Computed values

Calculations on TiCrSi3C5 in P3m1 with r2SCAN meta-GGA yield a conduction-band effective mass of 0.66 m_e.
With DFT (PBEsol), we obtain for CaCoMnGe2 in I-4m2 (+1.5% biaxial strain in the (001) plane) a lowest optical phonon frequency at Γ (imaginary shown as negative) of 114.5 1/cm.
With DFT (PBEsol), we obtain for tetragonal SnSi2 in I4_1/amd, tetragonal ((110) biaxial strain, ε = -0.8%) a total energy per atom referenced to zero strain of 1.227 meV per atom and an average of the two in-plane principal stresses (tension taken as positive) of -0.961 GPa.
Calculations on rhombohedral Ga4HgSb4Te in R3m, rhombohedral (+1% [11-20] uniaxial strain) with PET-OMat-S (machine-learned potential) (remark: without LO-TO splitting) yield a highest-frequency Γ mode without LO–TO splitting of 208 1/cm.
Calculations on tetragonal Ga3AgAs2Se2 in P-4m2, tetragonal with r2SCAN meta-GGA yield a lowest optical phonon frequency at Γ (imaginary shown as negative) of 31.32 1/cm, an isotropic average of the lattice thermal conductivity tensor at 300 K of 2.587 W/(m K), a κL perpendicular to c at 300 K of 3.331 W/(m K) and an average lattice thermal conductivity of the isotopically pure crystal at 300 K of 2.614 W/(m K).
Calculations on tetragonal ZrCaP in P4/nmm, tetragonal with r2SCAN meta-GGA yield an e-ph resistivity at 300 K (I ∥ ab) of 12.98 micro-ohm cm, a phonon-limited electrical resistivity ρc at 300 K of 213.8 micro-ohm cm, an electron-phonon coupling constant λ of 0.165 and an electron mean free path at 300 K of 19.24 nm.
With r2SCAN meta-GGA, we obtain for MoRu5 in P-62m a calculated band gap of 0.0 eV.
Calculations on orthorhombic Au2Na4PSb in Amm2, orthorhombic with PET-OMat-S (machine-learned potential) yield a lowest optical phonon frequency at Γ (imaginary shown as negative) of 34.92 1/cm.
With HISS, we obtain for tetragonal CdSnSeTe in P4mm, tetragonal an average volume per atom of 28 Å^3/atom.
With r2SCAN+rVV10, we obtain for monoclinic indium sulphide in C2/m, monoclinic a calculated band gap of 1.3 eV. In experiments on In2S3 (I41/amd), the band gap is 2.12 eV (powder, optical characterisation).
Calculations on monoclinic GaBAsSb in Cc, monoclinic with DFT (PBEsol) yield a lowest optical phonon frequency at Γ (imaginary shown as negative) of 82.70 1/cm.
Calculations on tetragonal ZrKCs2OF5 in I4mm, tetragonal with RS-DDH yield a calculated band gap of 8.9 eV.
Calculations on orthorhombic AlCuNi2 in Pmmm, orthorhombic with MS-B86bl yield a ΔHf of -0.4 eV atom⁻¹. Experimentally, AlCuNi2 (alloy, Pm-3m) has a formation enthalpy of -155.6 kJ/mol (high-temperature direct reaction calorimetry).
With HSE06 hybrid DFT, we obtain for tetragonal Al5PSb4 in I-4, tetragonal ((001) biaxial strain, ε = +1.2%) a calculated smallest direct gap of 2.267 eV.
With DFT-LDA, we obtain for hexagonal molybdenum(IV) telluride (+0.75% [1-100] uniaxial strain) a calculated band gap of 0.7 eV. Measurements on unstrained MoTe2 (2H, P63/mmc) find a band gap of 1.0 eV (indirect, bulk).
Calculations on Ca2NiP in Amm2 with SevenNet-0 (machine-learned potential) yield a ΔHf of -0.7 eV atom⁻¹.